Compound & Symmetry & System & Functional & Result & lab value \\
\hline
VNi & P4/mmm & - & HSE06 hybrid DFT & DOS within ~0.2 eV of E$_{F}$ 0.584 states/eV per atom; mean Fermi speed 5.221 10⁵ m/s; modulus of rigidity (Hill average) 92.46 GPa; Hill Young's modulus E$_{H}$ 244.5 GPa; elastic modulus C$_{11}$ 441.4 GPa; elastic modulus C$_{12}$ 94.10 GPa & - \\
Ti2PdAg & Fm-3m & - & r2SCAN meta-GGA & density 7.724 g/cm^3; average nearest-neighbour interatomic distance 2.787 Å; a 6.436 Å; avg. NN distance at the Ti site (8 neighbors) 2.787 Å & - \\
ZnPb$_{4}$S$_{3}$Se$_{2}$ & I4/mmm & - & DFT (PBEsol) & calculated bandgap 0.61 eV & - \\
chlorine azide (N$_{3}$Cl) & Cmc2$_{1}$ & under 1 GPa pressure & HSE06+D3 & a 5.614 Å; unit-cell edge length b 11.52 Å; c lattice constant 4.132 Å; density 1.925 g/cm^3; average nearest-neighbour interatomic distance 1.304 Å; minimum first-shell coordination distance d$_{min}$ of Cl 1.717 Å & - \\
FeCo$_{3}$Si$_{2}$ & C2/m & under 2.5 GPa pressure & DFT (PBEsol) & net magnetization 0.67 μ_B/atom & - \\
Pt2MnGa & Fm-3m & on the lattice of Ni2MnGa & TPSS & calculated bandgap 0.00 eV & - \\
Ta$_{4}$Cu$_{5}$ & I4/mmm & - & optB86b-vdW & DOS within ~0.2 eV of E$_{F}$ 0.645 states/eV per atom & - \\
MgZnHg$_{2}$Te$_{4}$ & I-42m & +3% (001) biaxial strain, out-of-plane dimension fixed & HSE06 hybrid DFT & calculated direct gap E$_{g}$,dir 0.955 eV; E(ε) − E(0) 15.51 meV/atom; average in-plane stress (σ$_{xx}$ + σ$_{yy}$)/2 (tensile > 0) 2.378 GPa & - \\
Mo$_{3}$Ge & P6$_{3}$/mmc & - & r2SCAN meta-GGA & volume per atom 15.2 A^3/atom & - \\
alpha-PbO2-type germanium(IV) oxide & Pbcn & under biaxial strain of -2% in the (010) plane & HSE06 hybrid DFT & calculated direct gap E$_{g}$,dir 4.391 eV; E(ε) − E(0) 12.21 meV/atom; average in-plane stress (σ$_{xx}$ + σ$_{yy}$)/2 (tensile > 0) -10.46 GPa & unstrained GeO2 (rutile, P42/mnm): band gap = 4.68 eV (10 K, optical absorption) \\
ordered WSe$_{1.25}$S$_{0.75}$ & Cm & uniaxial ε_[010] = +1.5%, ε$_{⊥}$ = 0 & rev-vdW-DF2 & E(ε) − E(0) 2.634 meV/atom; longitudinal stress in uniaxial tension (+) or compression (−) 2.944 GPa & - \\
BePb$_{4}$SSe$_{4}$ & I4/m & - & r2SCAN meta-GGA & calculated bandgap 0.99 eV & - \\